V11Fe (Immm), (001) surface, 12.4 Å film by DFT-r2SCAN -> work function 4.88 eV
Heusler TiCo₂Al by DFT (LDA) -> density of states within about 0.4 eV of the Fermi level 0.812 states/eV per atom, largest spin moment on one atom 0.000 μB; vs expt.: ordered moment 0.35 μB (for Co)